G₀W₀@r2SCAN gives melilite-type CdSr2Ge2OS6 (single point on the r2SCAN geometry) a calculated energy band gap of 4.37 eV. Experiment gives CdSr2Ge2OS6 (P-421m) a band gap of 3.13 eV (powder, 295 K, diffuse reflectance).
BLYP gives rock-salt ThC (Fm-3m) a cell volume per atom of 20.0 Å³/atom.
vdW-DF3-opt2 predicts that SnBaS2 (P2_1/c) has an E_form of -1.42 eV/atom.
PET-OMat (a learned potential that was trained on PBE), at its own relaxed structure and not DFT's gives MoI2 (Cmce) a cell volume per atom of 40.5 Å³/atom. In the lab, it shows a volume of 34.64 Å³/atom (diffraction).
r²SCAN predicts that Ir2EuSi2 (I4/mmm) has an E_form of -1.05 eV/atom.
vdW-DF-cx predicts that half-Heusler TiNiSn (F-43m) has a P-wave velocity of 5.64 km/s, a shear wave velocity of 3.15 km/s and a characteristic Debye temperature Θ of 406 K. As measured, TiNiSn (F-43m) has a Debye temperature of 417 K (calorimetric, low-temperature specific heat).
SCAN gives Mg3Cd (P63/mmc) an E_form of -0.13 eV/atom. Experimentally, it has a formation enthalpy of -22.6 kJ/mol for Mg3Cd (298 K).
HSEsol gives SrO2 (I4/mmm) a calculated energy band gap of 4.34 eV.
optB86b-vdW gives Ni2SiO4 spinel a unit-cell parameter a of 8.071 Å. When it is measured, a = 8.042 Å (spinel, X-ray powder diffraction).
PBE0 gives stibnite Sb2S3 (Pnma) an isotropic shear modulus of 11.5 GPa, a Young's modulus of a randomly oriented polycrystal of 28.2 GPa, an isotropic Poisson ratio ν of 0.226, a C11 of 13.4 GPa, a C12 of 9.1 GPa and a C13 of 6.0 GPa.
r2SCAN0 predicts that rutile MgF2 (P42/mnm) has a C33 of 219 GPa, a C44 of 59.6 GPa and a C66 of 107 GPa. Measurements on it find a C33 of 205.3 GPa (298 K, ultrasonic pulse superposition), a C44 of 55.2 GPa (single crystal, 298 K, ultrasonic pulse) and a C66 of 95.6 GPa (single crystal, 300 K).
r2SCAN+D4 predicts that NaGe3P3 (Pmc2_1) has a unit-cell parameter a of 3.619 Å, a b of 8.332 Å and a length of lattice vector c of 10.374 Å. In the lab, it shows a = 3.628, b = 8.407, c = 10.332 Å (93 K, diffraction, on the paper's own axes).
r²SCAN predicts that alpha-Li3N has a calculated direct band gap of 1.69 eV.
HSE gives α-KHF2 (I4/mcm) a calculated direct band gap of 9.19 eV.
r2SCAN+D4 predicts that Fe4PrP12 (Im-3) has an isotropic shear modulus of 132 GPa, a Young's modulus of a randomly oriented polycrystal of 315 GPa, an isotropic Poisson ratio ν of 0.190, a C11 of 356 GPa, a C12 of 75.6 GPa and a C13 of 75.6 GPa.
GGA-PBE predicts that Ho2Ba3P4S16 (Pbcn) has an E_form of -1.19 eV/atom.